Simulation summary

## MgY2Te4(110) (space group C2/m), 12.2 Å thin film
r2SCAN+D3(BJ)+SOC results
calculated lowest direct band-gap energy E_dir: 1.678 eV

## Cu2GeS3 (space group Cmc21), (110) surface, 11.1 Å film
DFT-LDA results
calculated lowest direct band-gap energy E_dir: 0.846 eV
expt.: bulk Cu2GeS3 (Cc): band gap 1.59 eV (exciton photoluminescence)